Simulation summary

r2SCAN predicts that Li₃SrAlTe₄ (P4̄3m) (-2% biaxial strain in the (001) plane) has a theoretical band-gap energy of 1.94 eV.
AM05 predicts that ScNbO₄ (P4̄m2) has a theoretical band-gap energy of 1.86 eV. Experimentally, ScNbO4 (monoclinic wolframite-type, P2/c) has a band gap of 4.8 eV (powder, UV-vis diffuse reflectance).
r2SCAN+rVV10 predicts that NbWS₂Se₂ (P3m1) has an electronic DOS in a window of about ±0.2 eV centered on the Fermi energy of 0.443 states/eV per atom.
r2SCAN predicts that D022-TiGa₃ (I4/mmm) has an electronic DOS in a window of about ±0.2 eV centered on the Fermi energy of 0.330 states/eV per atom and an average Fermi velocity of 6.049 10⁵ m/s.
PBEsol predicts that Mg₂MnRhNi₄C₂ (I4/mmm) (remark: not the ground state; doubtful) has a largest on-site spin moment of 1.397 Bohr magnetons.
HSE03 predicts that Na₂ZnPbO₄ (I4̄m2) (at 3 GPa) has a theoretical band-gap energy of 1.99 eV.
PBEsol predicts that a two-dimensional (2D) nanosheet of Bi₂Te₂S has a m_h* (harmonic average over directions) of 0.338 m0.
PET-OMat-S (machine-learned potential) predicts that FeWSn₂ (P2₁) (+1.6% biaxial strain in the (010) plane) has a V/N of 18.5 Å^3/atom.
PBE gives Mg₇FeRh₃Cu₃ (P6₃/mmc) a total magnetic moment per atom of 0.16 μB/atom.
SevenNet-0 (machine-learned potential) predicts that Sr₂HfTiO₆ (P4/mcc) has a largest normal-mode wavenumber at the simulation cell's Brillouin-zone center of 829.5 1/cm and a relative energy E_rel (reference: I4/m ordering) of 7.954 meV per atom.
PBE+D3(BJ) predicts that TiMoSe₂Te₂ (Pm) has an electronic DOS in a window of about ±0.4 eV centered on the Fermi energy of 0.638 states/eV per atom.
PET-OMat-S (machine-learned potential) gives Fe2Co2Au3 (I4mm) a frequency of the lowest Γ-point optical mode (negative values denote imaginary frequencies) of 45.84 1/cm.
LDA predicts that Co2MoVP4 (P-6m2) (+1.5% uniaxial strain along [0001]) has an average Poisson strain of -0.501 %.
PET-MAD-S 1.6 (machine-learned potential) gives Hf₂TiNbN₄ (Imma) (Imma order with 62% unlike pairs) a bulk modulus K of 235 GPa.
PBE+D3(BJ) predicts that IrSe2 (P-3m1) has a ρ_calc of 9.976 g/cm³, a ⟨d_NN⟩ of 2.491 Å, a lattice constant a of 3.676 Å, a cell parameter along the c axis of 4.980 Å and a mean distance d_avg of the 3 nearest atoms from the Se site of 2.491 Å.
PBEsol predicts that SiC2O6 (C222) has a lattice constant a of 4.365 Å, a length of lattice vector b of 8.135 Å, a cell parameter along the c axis of 5.000 Å, a ρ_calc of 2.770 g/cm³ and a ⟨d_NN⟩ of 1.400 Å.